| compound | symmetry | system | functional | remark | result | experiment |
|---|---|---|---|---|---|---|
| ordered Hf2Mo0.5W0.5Pb | #123 | - | GGA-PBEsol | - | near-Fermi-level density of states (DOS, window half-width ≈ 0.4 eV) 0.513 states/eV per atom; ΔE_mix vs. P4/mmm Hf2MoPb and P4/mmm Hf2WPb -0.254 meV per atom | - |
| Co5MoWNb | #38 | neutral Mo on the W site (MoW), calculated in a cell of 32 atoms | r²SCAN | - | near-Fermi-level density of states (DOS, window half-width ≈ 0.4 eV) 0.888 states/eV per atom; spin polarisation near the Fermi level -8.40 %; net spin magnetisation per cell 15.35 Bohr magnetons; max. atomic spin moment ms 1.428 Bohr magnetons | - |
| Co4N | Pm-3m | - | rMS-RPBEl | - | near-Fermi-level density of states (DOS, window half-width ≈ 0.4 eV) 0.901 states/eV per atom; spin polarisation near the Fermi level -72.81 %; max. atomic spin moment ms 2.047 Bohr magnetons | Co4N (Pm-3m): ordered moment = 1.43 μB (film, for Co, 300 K, XMCD) |
| Ir2Ru3 | #187 | substitutional Mn impurity at the Ir site (MnIr) (site 2 of 2), 8.33% Mn doping | GGA-PBEsol | - | near-Fermi-level density of states (DOS, window half-width ≈ 0.4 eV) 0.875 states/eV per atom | - |
| Ta7Mo | Cmmm | Hf substituting for Ta (next to 8 Ta), 14.3% Hf | GGA-PBEsol | - | near-Fermi-level density of states (DOS, window half-width ≈ 0.4 eV) 1.220 states/eV per atom | - |
| ordered Sr0.25Ca0.75Cu | #156 | substitutional Mg impurity at the Ca site (MgCa) (site 3 of 3), 1 of 12 replaced | r²SCAN | - | near-Fermi-level density of states (DOS, window half-width ≈ 0.4 eV) 0.573 states/eV per atom | - |
| Ba2IrZnN | P4/mmm | Cu substituting for Zn, 25% Cu | DFT-LDA | - | near-Fermi-level density of states (DOS, window half-width ≈ 0.4 eV) 0.493 states/eV per atom | - |
| ordered Hf0.5Zr0.5Pd2In | #187 | - | DFT-LDA | - | near-Fermi-level density of states (DOS, window half-width ≈ 0.4 eV) 0.612 states/eV per atom | - |
| InNi6Sb | #187 | - | rMS-RPBEl | - | near-Fermi-level density of states (DOS, window half-width ≈ 0.4 eV) 0.911 states/eV per atom | - |
| Bi2InSr | #123 | neutral Bi vacancy (VBi), calculated in a cell of 32 atoms | HSE | - | near-Fermi-level density of states (DOS, window half-width ≈ 0.4 eV) 0.411 states/eV per atom | - |
| AlB2N2P | P3m1 | - | TPSS | doubtful: the k-mesh, or the interpolation on it, may be too coarse | near-Fermi-level density of states (DOS, window half-width ≈ 0.4 eV) 0.065 states/eV per atom | - |
| Nb11PdSe16 | Pm | - | HSE | - | near-Fermi-level density of states (DOS, window half-width ≈ 0.4 eV) 0.278 states/eV per atom | - |
| NiFeMo6Nb8 | #69 | - | r²SCAN | - | near-Fermi-level density of states (DOS, window half-width ≈ 0.4 eV) 0.726 states/eV per atom | - |
| NiPd4Fe3 | #12 | - | TM | - | near-Fermi-level density of states (DOS, window half-width ≈ 0.4 eV) 0.801 states/eV per atom; spin polarisation near the Fermi level -60.87 %; max. atomic spin moment ms 3.213 Bohr magnetons | - |
| Rh5Ru4 | #139 | substitutional Pd impurity at the Rh site (PdRh) (next to 8 Rh and 4 Ru), 1 of 15 replaced | HSE | - | near-Fermi-level density of states (DOS, window half-width ≈ 0.4 eV) 0.696 states/eV per atom | - |
| Nb2TaSe3 | #155 | - | HSE | - | near-Fermi-level density of states (DOS, window half-width ≈ 0.4 eV) 0.512 states/eV per atom | - |
| CrHf4N3 | #194 | - | WC | - | near-Fermi-level density of states (DOS, window half-width ≈ 0.4 eV) 0.497 states/eV per atom; spin polarisation near the Fermi level 5.08 %; max. atomic spin moment ms 2.369 Bohr magnetons | - |
| Pd4Zr3 | #148 | substitutional Ni impurity at the Pd site (NiPd) (site 2 of 3), 1 of 16 replaced | GGA-PBEsol | - | near-Fermi-level density of states (DOS, window half-width ≈ 0.4 eV) 0.805 states/eV per atom | - |
| AuCo2Sc5 | #69 | substitutional Li impurity at the Au site (LiAu), 1 of 4 replaced | GGA-PBEsol | - | near-Fermi-level density of states (DOS, window half-width ≈ 0.4 eV) 1.027 states/eV per atom | - |
| Hf2CN | #160 | - | DFT-LDA | - | near-Fermi-level density of states (DOS, window half-width ≈ 0.4 eV) 0.341 states/eV per atom | - |
| Ga2Ir2La | #129 | - | GGA-PBEsol | - | near-Fermi-level density of states (DOS, window half-width ≈ 0.4 eV) 0.516 states/eV per atom | - |
| Ti3As | I-4 | Ge substituting for As, 12.5% Ge | r²SCAN | - | near-Fermi-level density of states (DOS, window half-width ≈ 0.4 eV) 0.803 states/eV per atom | - |
| D019 Ti3In | P63/mmc | Pd substituting for In, 1 in 6 | v2-sregTM | - | near-Fermi-level density of states (DOS, window half-width ≈ 0.4 eV) 1.318 states/eV per atom | - |
| ZrTe | P-6m2 | I substituting for Te, 1 in 18 | optB88-vdW | - | near-Fermi-level density of states (DOS, window half-width ≈ 0.4 eV) 0.354 states/eV per atom | - |